First-principles data

With PBEsol, we obtain for HfZr3Co4Pd4In4 (P-43m) a formation energy of -0.45 eV per atom.
Calculations on SrCaSnGeSe4 (P1) with BLYP (remark: doubtful: it includes the strain energy of another functional's geometry) yield a formation energy of -1.26 eV per atom.
Calculations on MoSe2 (C2/m) with PET-MAD-S 1.6 (machine-learned potential) (remark: doubtful: it includes the strain energy of another functional's geometry) yield a formation energy of -0.63 eV per atom. Experiment gives MoSe2 (P63/mmc) a formation enthalpy of -234.2 kJ/mol (powder, 298.15 K, fluorine-combustion calorimetry).
With PET-OMat-S (machine-learned potential), we obtain for Ti4Pt5Al (P4/mmm) a formation energy of -0.93 eV per atom.